We ran optPBE-vdW on the (100) surface of LaRuSn3 (space group I4mm) (4.7 Å film) and found that its theoretical band gap is 0.00 eV. When bulk LaRuSn3 (Pr3Rh4Sn13 type, Pm-3n) is measured, the band gap is 0 eV (a metal, no gap).

We ran r2SCANh on HgTe (space group C2, #5) and found that its theoretical band gap is 0.83 eV. As measured, HgTe (phase not stated) has a band gap of 0.0 eV (zero-gap material).

When the (110) surface of CsTiSeS2 (space group P-1) (10.3 Å film) is calculated with DFT (PBEsol), the theoretical band gap is 0.34 eV.

When MgCu4P2 (space group P42/mnm) is calculated with HSEsol, the theoretical band gap is 0.00 eV.

When the (110) surface of MnZn<sub>2</sub>N<sub>3</sub> (space group Cmc2<sub>1</sub>, #36) (9.4 Å thick layer) is calculated with HSE06 hybrid DFT (remark: not the ground state; doubtful), the theoretical band gap is 1.07 eV.

We ran HSE06 hybrid DFT on Sr4CaS5 (space group I4/mmm) and found that its theoretical band gap is 3.44 eV.

We ran HSE06 hybrid DFT on MgCoZn<sub>12</sub> (space group C2/m, #12) and found that its theoretical band gap is 0.00 eV.

When KInTe<sub>2</sub> (space group I4/mcm, #140) is calculated with HSE06 hybrid DFT, the theoretical band gap is 1.83 eV.

When a slab model of the (010) surface of LiFePb<sub>2</sub>O<sub>6</sub> (≈8-Å-thick layer with the outermost Pb substituted by Hf, indices in the ordered crystal's lattice basis) is calculated with DFT (PBEsol), the theoretical band gap is 0.00 eV.

When the (110) surface of SrMg<sub>2</sub>Y (space group P4/mmm, #123) (13.9 Å thick layer) is calculated with HSE06 hybrid DFT, the theoretical band gap is 0.00 eV.

We ran HSE06 hybrid DFT on the (110) surface of LuPo (space group Fm-3m) (6.5 Å film) and found that its theoretical band gap is 0.00 eV.

We ran r2SCAN meta-GGA on Y6CoCu5 (space group Immm) and found that its theoretical band gap is 0.00 eV.

When ordered Ca<sub>0.5</sub>Sr<sub>0.5</sub>Cd (space group R3m, #160) is calculated with r2SCAN meta-GGA, the theoretical band gap is 0.00 eV.

We ran r2SCAN meta-GGA on D022 MoNi<sub>3</sub> and found that its theoretical band gap is 0.00 eV.

We ran HSE06 hybrid DFT on BaSrLa2Cu2S6 (space group Amm2) and found that its theoretical band gap is 2.34 eV.

We ran DFT-LDA on the (100) surface of UAs2 (space group P4/nmm) (7.8 Å film) and found that its theoretical band gap is 0.00 eV. In experiments on bulk UAs2 (P4/nmm), the band gap is 0 eV (a metal, no gap).

We ran HSE06 hybrid DFT on the (010) surface of HfZrVN<sub>3</sub> (space group Imm2, #44) (4.4 Å thick layer) and found that its theoretical band gap is 0.00 eV.

When the (010) surface of Ta<sub>2</sub>Mo<sub>2</sub>C<sub>3</sub> (space group C2/m, #12) (4.6 Å thick layer) is calculated with HSE06 hybrid DFT, the theoretical band gap is 0.00 eV.

We ran r2SCAN meta-GGA on Cs<sub>3</sub>KAg<sub>2</sub>Sb<sub>2</sub> (space group Pm, #6) and found that its theoretical band gap is 1.38 eV.

We ran HISS on the (001) surface of LaPtGe2 (space group Cmcm) (11.0 Å film) and found that its theoretical band gap is 0.00 eV.

We ran HSE06 hybrid DFT on the (001) surface of NbMoSi (space group Pnma, #62) (4.0 Å thick layer) and found that its theoretical band gap is 0.00 eV.

When the (100) surface of FrNa<sub>2</sub>Bi (space group Pmmn, #59) (8.2 Å thick layer) is calculated with HSE06 hybrid DFT (remark: doubtful: the gap is so narrow that the bands may be crossed or inverted), the theoretical band gap is 0.14 eV.

We ran HSE06 hybrid DFT on the (100) surface of ScPd<sub>5</sub>Ag<sub>2</sub> (space group I4/mmm, #139) (8.0 Å thick layer) and found that its theoretical band gap is 0.00 eV.

We ran WC on Ga<sub>4</sub>Al<sub>2</sub>N<sub>3</sub>As<sub>2</sub>P (space group R3, #146) and found that its theoretical band gap is 0.00 eV.

When Li<sub>2</sub>PtH<sub>6</sub> (space group Fm-3m, #225) is calculated with TASK, the theoretical band gap is 4.06 eV.

When the (0001) surface of Ga3Bi (space group P63/mmc) (4.6 Å film) is calculated with r2SCAN meta-GGA, the theoretical band gap is 0.00 eV.

When the (010) surface of LaCoC (space group P2<sub>1</sub>/c, #14) (6.2 Å thick layer) is calculated with DFT-LDA (remark: doubtful: the gap is so narrow that the bands may be crossed or inverted), the theoretical band gap is 0.09 eV.

When In<sub>2</sub>Al<sub>2</sub>P<sub>3</sub>Sb (space group Cm, #8) is calculated with optB88-vdW, the theoretical band gap is 0.00 eV.

When SbTeSe (space group C2/m, #12) is calculated with HSE12s, the theoretical band gap is 0.51 eV.

When the (10-10) surface of Ca<sub>2</sub>Pd<sub>3</sub>Sb (space group P6<sub>3</sub>/mmc, #194) (9.7 Å thick layer) is calculated with HSE06 hybrid DFT, the theoretical band gap is 0.00 eV.

When a slab model of the (001) surface of ordered Cd<sub>0.5</sub>Hg<sub>0.5</sub>Te (with a thickness of about 12 Å, orientation given in the ordered crystal's own axes) is calculated with HSE06 hybrid DFT, the theoretical band gap is 1.51 eV.

When the (001) surface of YNi<sub>4</sub>Sb<sub>2</sub> (space group P4<sub>2</sub>/mnm, #136) (10.0 Å thick layer) is calculated with HSE06 hybrid DFT, the theoretical band gap is 0.00 eV.